| formula | symmetry | case | theory | remark | WF [eV] | experimental value |
|---|---|---|---|---|---|---|
| Sc<sub>2</sub>TiRu<sub>3</sub>Si<sub>3</sub> | No. 38 | (010) facet, d<sub>slab</sub> = 5.8 Å | r2SCAN | - | 3.86 | - |
| Ta2WMoP4(11-20) | P-6m2 | 4.9 Å film | r2SCAN | - | 4.58 | - |
| RuCo<sub>2</sub>Ni<sub>2</sub>Al<sub>5</sub> | No. 8 | (11-20) facet, d<sub>slab</sub> = 4.1 Å | r2SCAN | - | 4.79 | - |
| Co4Al5Si | C2/m | (010) surface, 5.9 Å film | PBEsol | - | 4.75 | - |
| Cu<sub>2</sub>SiSe<sub>4</sub> | No. 121 | (101) facet, d<sub>slab</sub> = 4.7 Å | vdW-DF3-opt1 | - | 5.78 | - |
| CaBe2Ge2-type CeNi<sub>2</sub>As<sub>2</sub> | - | (100) facet, d<sub>slab</sub> = 4.2 Å | r2SCAN | - | 4.17 | - |
| V4WRu | Cmmm | (100) surface, 4.2 Å film | HSE06 | - | 4.63 | - |
| Ca<sub>3</sub>Mg<sub>2</sub>Ag | No. 123 | (110) facet, d<sub>slab</sub> = 7.9 Å | LDA | - | 2.26 | - |
| Zr<sub>2</sub>Nb<sub>2</sub>Pd | No. 139 | (101) facet, d<sub>slab</sub> = 9.8 Å | PBEsol | - | 3.38 | - |
| NbRu<sub>2</sub>Fe | No. 123 | (110) facet, d<sub>slab</sub> = 6.6 Å | optB86b-vdW+SOC | - | 4.81 | - |
| HfFeRhAl | No. 216 | (110) facet, d<sub>slab</sub> = 6.5 Å | PBEsol | - | 4.52 | - |
| Sc<sub>4</sub>RhPt<sub>2</sub>Zn | No. 166 | (10-10) facet, d<sub>slab</sub> = 6.6 Å | HSE12s | - | 3.36 | - |
| BaCaCu2Si2 | P-3m1 | (11-20) surface, 4.1 Å film | LDA | - | 3.30 | - |
| Ag<sub>4</sub>Al<sub>7</sub> | No. 12 | (001) facet, d<sub>slab</sub> = 19.7 Å | HSE06 | - | 4.33 | - |
| TaNb<sub>2</sub>Mo<sub>3</sub> | No. 65 | (010) facet, d<sub>slab</sub> = 9.2 Å | r²SCAN+rVV10 | - | 4.71 | - |
| Zr<sub>3</sub>RuZn<sub>2</sub> | No. 164 | (10-10) facet, d<sub>slab</sub> = 4.0 Å | r2SCAN | - | 3.77 | - |
| Sc<sub>5</sub>RhGa<sub>4</sub> | No. 123 | (101) facet, d<sub>slab</sub> = 12.9 Å | WC | - | 2.92 | - |
| Ta<sub>2</sub>VFe<sub>3</sub> | No. 194 | (10-10) facet, d<sub>slab</sub> = 12.6 Å | r2SCAN | doubtful | 4.37 | - |
| ordered Zr<sub>0.75</sub>Ti<sub>0.25</sub>Te<sub>2</sub> | - | 2D sheet | PBEsol | - | 4.86 | - |
| MoMnAs | F-43m | (110) surface, 11.9 Å film | r²SCAN+rVV10 | doubtful | 4.40 | - |
| Ca<sub>2</sub>O<sub>2</sub>Cl<sub>3</sub> | No. 12 | (010) facet, d<sub>slab</sub> = 10.0 Å | PBEsol | - | 5.93 | - |
| TaPd<sub>2</sub>Cu | No. 123 | (110) facet, d<sub>slab</sub> = 6.0 Å | LDA | - | 4.95 | - |
| Sc2Pd2Sn | P4/mbm | (100) surface, 7.5 Å film | r²SCAN+SOC | - | 3.57 | - |
| CaScHf<sub>2</sub>N<sub>4</sub> | No. 74 | (110) facet, d<sub>slab</sub> = 6.9 Å | PBEsol | - | 2.32 | - |
| gold | No. 12 | (100) facet, d<sub>slab</sub> = 8.9 Å | HSE06 | - | 5.08 | Au (Fm-3m): work function = 5.22 eV ((100) face) |
| V<sub>7</sub>Mo<sub>2</sub> | No. 12 | (100) facet, d<sub>slab</sub> = 13.5 Å | r2SCAN | - | 3.81 | - |
| MgY<sub>4</sub>In<sub>3</sub> | No. 139 | (100) facet, d<sub>slab</sub> = 13.1 Å | N12 | - | 3.43 | - |
| Zr<sub>2</sub>Mo<sub>3</sub>Ge<sub>4</sub> | No. 14 | (100) facet, d<sub>slab</sub> = 12.8 Å | HSEsol | - | 4.54 | - |
| CuInSn | F-43m | (110) surface, 17.8 Å film | HISS | - | 4.39 | - |
| LaPdGa<sub>2</sub>Si | No. 44 | (100) facet, d<sub>slab</sub> = 12.5 Å | WC | - | 3.94 | - |
| La3P2S | P-3m1 | (11-20) surface, 6.3 Å film | r2SCAN | - | 2.75 | - |
| Mo3Pd2N | P4132 | (001) surface, 6.8 Å film | r²SCAN+SOC | - | 4.35 | - |